Sc4GeSe3 (I4/mmm) by DFT (r2SCAN) → computed band gap 0.00 eV
Be7H4Te5 (P1) by r2SCANh → computed band gap 3.20 eV
SnVO4 (Cmmm) by hybrid DFT (HSE06) → computed band gap 2.74 eV
BiTaO4 (C2/c) by G0W0 with spin-orbit coupling → computed band gap 4.02 eV; vs experiment: BiTaO4 (phase not stated): band gap 2.7 eV
Sr2Si3O8 (P21) by hybrid DFT (HSE06) → computed band gap 6.21 eV
Cs2Rb6K6Si4Te3F24 (I4mm) by hybrid DFT (HSE06) → computed band gap 2.94 eV
SrAs2O6 (P63/mcm) by hybrid DFT (HSE06) → computed band gap 5.57 eV
MgMoN2 (R3m) by hybrid DFT (HSE06) → computed band gap 1.11 eV
SnP2O7 (P212121) by hybrid DFT (HSE06) → computed band gap 5.67 eV
Li6Ba8Mg2NF23 (I4/mmm) by hybrid DFT (HSE06) → computed band gap 3.75 eV
CaMg2As2 (P-3m1) by evGW0 → computed band gap 2.61 eV
ZnSbO3F (Cm) by QSGW → computed band gap 4.81 eV
K2MgSiS4 (P4/nbm) by hybrid DFT (HSE06) → computed band gap 4.17 eV
K3SrTeBr3 (P4/mmm) by hybrid DFT (HSE06) → computed band gap 3.21 eV
Cu2HgO4 (I41/a) by DD-r2SCANH with spin-orbit coupling → computed band gap 1.15 eV
Gd2MgNiO6 (P21/c) by hybrid DFT (HSE06) → computed band gap 2.99 eV
Cd4Te2SeS (R3m) by hybrid DFT (HSE06) → computed band gap 0.97 eV
BiSBr (P-3m1) by hybrid DFT (HSE06) → computed band gap 1.85 eV; vs experiment: BiSBr (SbSI type, Pnma): band gap 1.88 eV
Ca9In10Si12O48 (F222) by hybrid DFT (HSE06) → computed band gap 4.53 eV
SrPd3O4 (Pm-3n) by hybrid DFT (HSE06) → computed band gap 0.32 eV; vs experiment: band gap 0.22 eV (cubic NaPt3O4-type, ceramic, transport measurements)
Cs2MgS3 (P-1) by hybrid DFT (HSE06) → computed band gap 3.41 eV
GdAg24AlRh6F48 (P1) by DFT (r2SCAN) → computed band gap 1.24 eV
WPtZn (F-43m) by hybrid DFT (HSE06) → computed band gap 0.00 eV
Sc12Hg6B18O (P31m), ISPIN = 1 by DFT (r2SCAN) → computed band gap 0.00 eV
TiV4W8Hg2 (P21/c) by DFT (r2SCAN) → computed band gap 0.00 eV
Sc7TiV7O28(CO4) (Fmm2) by DFT (r2SCAN) → computed band gap 2.59 eV
LaIrO3 (Pnma) by hybrid DFT (HSE06) → computed band gap 2.34 eV
TcSn16Ge8Si7 (P-4) by hybrid DFT (HSE06) → computed band gap 0.50 eV
Cs4Li3MgBiTe3 (C2/m) by HSE06+D3 → computed band gap 2.01 eV
NaMoO3 (Pm-3m) by r2SCAN+rVV10 → computed band gap 0.00 eV
YAlC (Cmcm) by DFT (r2SCAN) → computed band gap 0.00 eV
K2Ni(CN)4 (P21/c) by hybrid DFT (HSE06) → computed band gap 5.04 eV